Q: What does MACE-MPA-0 (machine-learned potential) give for Pt$_3$Co (Pm-3m) (+0.75% [110] uniaxial strain)?
A: The volume is 14.7 Å³ per atom.
As measured, unstrained Pt3Co (Pm-3m) has a volume of 14.06 Å³/atom (diffraction).

Task: estimate the PET-MAD-S 1.6 (machine-learned potential) result for V2CoIrSi2 (P-4m2) (+2% uniaxial strain along [110]).
Answer: volume 14.5 Å³ per atom